{"compound": "triclinic ordered K0.5Rb1.5Al2As2O", "space_group": "P1", "method": "PBEsol", "theoretical band gap [eV]": 1.80}
{"compound": "rhombohedral Ga2Ru3V3(11-20) slab", "space_group": "R3m", "system": "d_slab = 4.2 Å", "method": "HSE06", "theoretical band gap [eV]": 0.00}
{"compound": "Au6Zn8Ga", "space_group": "R-3", "system": "(0001) surface, 10.7 Å film", "method": "LDA", "theoretical band gap [eV]": 0.00}
{"compound": "monoclinic NiCoZr2(010) slab", "space_group": "P2_1/m", "system": "d_slab = 8.0 Å", "method": "HSE06", "theoretical band gap [eV]": 0.00}
{"compound": "trigonal Pt2YSrP2", "space_group": "P-3m1", "method": "r2SCAN+SOC", "theoretical band gap [eV]": 0.00}
{"compound": "cubic NiCdRb2F6", "space_group": "Fm-3m", "method": "AM05", "remark": "not the ground state", "theoretical band gap [eV]": 0.83}
{"compound": "cubic IrFeRuSi", "space_group": "F-43m", "method": "PBEsol+DMFT", "theoretical band gap [eV]": 0.00}
{"compound": "tetragonal Pt5TiP", "space_group": "P4/mmm", "method": "HSE06", "theoretical band gap [eV]": 0.00}
{"compound": "orthorhombic copper germanium selenide(100) slab", "space_group": "Cmc2_1", "system": "d_slab = 11.7 Å", "method": "HISS", "theoretical band gap [eV]": 1.71, "experiment": "bulk Cu2GeSe3 (Imm2): band gap 0.78 eV"}
{"compound": "tetragonal Ru8V5TaSc2", "space_group": "I4/mmm", "method": "HSE06", "theoretical band gap [eV]": 0.00}
{"compound": "tetragonal CdSnSe2(110) slab", "space_group": "P4/mmm", "system": "d_slab = 11.6 Å", "method": "WC", "theoretical band gap [eV]": 0.00}
{"compound": "triclinic CuMn2As2O8(001) slab", "space_group": "P-1", "system": "d_slab = 6.2 Å", "method": "HSE12", "theoretical band gap [eV]": 3.89}
{"compound": "tetragonal TiAg2MgSe4", "space_group": "I-4", "method": "HSE06", "theoretical band gap [eV]": 2.01}
{"compound": "tetragonal PdSrP(100) slab", "space_group": "I4_1md", "system": "d_slab = 6.3 Å", "method": "PBEsol", "theoretical band gap [eV]": 0.00}
{"compound": "monoclinic SnAlTiPbO6", "space_group": "Pm", "method": "HSE06", "theoretical band gap [eV]": 0.00}
{"compound": "trigonal Pt2RhRu3(11-20) slab", "space_group": "P3m1", "system": "d_slab = 4.1 Å", "method": "HSE06", "theoretical band gap [eV]": 0.00}
{"compound": "cubic GaCoMnTa", "space_group": "F-43m", "method": "r2SCAN+rVV10", "theoretical band gap [eV]": 0.19}
{"compound": "triclinic PbCs2O2", "space_group": "P-1", "method": "HSE06", "theoretical band gap [eV]": 2.69}
{"compound": "rhombohedral ordered In0.6Ga0.4P0.2Sb0.8(11-20) slab", "space_group": "R3m", "system": "d_slab = 8.8 Å", "method": "HSEsol", "theoretical band gap [eV]": 1.26}
{"compound": "orthorhombic SnCuNb", "space_group": "Pnma", "method": "BLYP", "theoretical band gap [eV]": 0.00}
{"compound": "2H-tungsten ditelluride", "space_group": "P6_3/mmc", "method": "PBE0@PBE", "theoretical band gap [eV]": 1.88, "experiment": "WTe2 (1T', 6-layer polytype): band gap 0.06 eV (quantum spin Hall monolayer on bilayer graphene/6H-SiC, scanning tunneling spectroscopy)"}
{"compound": "tetragonal HgAg2GeS4", "space_group": "I-4", "method": "PBE0", "theoretical band gap [eV]": 2.20}
{"compound": "tetragonal Al5Co4Ir", "space_group": "P4/mmm", "method": "HSE06", "theoretical band gap [eV]": 0.00}
{"compound": "orthorhombic PtCaAs(110) slab", "space_group": "Pmc2_1", "system": "d_slab = 3.9 Å", "method": "HISS", "theoretical band gap [eV]": 0.97, "experiment": "bulk PtCaAs (I41md): band gap 0 eV (a metal, no gap)"}